| formula | symmetry | case | method | remark | result | observed |
|---|---|---|---|---|---|---|
| TaMo | Pm-3m | - | DFT (r2SCAN) | - | formation energy -0.20 eV per atom | - |
| PbNb₂O₆ (lead niobate) | R3 | (0001)-plane biaxial strain: +1.5%, cell clamped out of plane | DFT-PBE | - | hole mass (harmonic mean over directions) 2.191 m_e | - |
| GeO₈Si₂Sn | Imm2 | - | DFT (LDA) | - | calculated smallest direct gap 2.607 eV | - |
| LaCu2 | P6/mmm | - | PET-OMat-S (machine-learned potential) | - | volume 20.7 Å³ per atom | volume 20.76 Å³/atom (diffraction) |
| thortveitite-type Mn2P2O7 | C2/m | +1% biaxial strain in the (100) plane, other dimensions held | hybrid DFT (HSE06) | - | magnetic moment 0.91 μB per atom | - |
| ordered Cd₀.₂₅Zn₀.₇₅O | P3m1 | same cell size and shape as MgZn₃O₄ | MACE-MPA-0 (machine-learned potential) | without LO-TO splitting | highest zone-center phonon 610 cm⁻¹ | - |
| Ga₂Ge₂Te₅ | P3̄m1 | +1% (0001) biaxial strain | r2SCAN+rVV10 | - | mean in-plane stress, positive in tension 0.961 GPa | - |
| beta-elemental tin | I4₁/amd | -2.4% strain applied along the [110] axis | DFT-PBEsol | - | density of states within about 0.2 eV of the Fermi level 0.467 states/eV per atom; mean Fermi velocity 12.97 10⁵ m/s; energy relative to the unstrained cell 3.604 meV/atom; uniaxial stress, positive in tension -1.863 GPa | - |
| Se₅TaV | I4mm | - | optB86b-vdW | doubtful: it includes the strain energy of another functional's geometry | formation energy -0.10 eV per atom | - |
| FeSe (iron monoselenide) | - | isolated sheet, +1% uniaxial strain along the shortest lattice vector | DFT (LDA) | doubtful | work function 4.60 eV | - |
| Pb2SnS2Se | I4mm | +1% uniaxial strain along [100] | DFT-PBEsol | - | calculated band gap 0.00 eV | - |
| LaScO₃ (lanthanum scandium oxide) | P3m1 | - | DFT (r2SCAN) | - | hole mass (harmonic mean over directions) 2.027 m_e | - |
| K₃O₁₂W₄ | Im3̄m | - | DFT (r2SCAN) | - | volume 12.4 Å³ per atom | - |
| α-Si3N4 | P31c | +1.2% biaxial strain in the (0001) plane | GFN1-xTB (tight binding) | - | volume 11.6 Å³ per atom | unstrained Si3N4 (P31c): volume 10.49 Å³/atom (diffraction) |
| Ni₅Te₈ | P3̄m1 | - | PET-OMat-S (machine-learned potential) | - | lowest optical phonon at the zone centre (negative if imaginary) 61.98 cm⁻¹ | - |
| ordered Mg₀.₂₅Zn₀.₇₅O | P3m1 | -3% (0001) biaxial strain | DFT-PBE | - | lattice constant a 3.194 Å; lattice constant c 21.62 Å; density 4.947 g/cm³; mean distance to the nearest neighbour 1.976 Å; shortest distance from O to its first shell of neighbours 1.956 Å; longest distance from O to its first shell of neighbours 1.993 Å | - |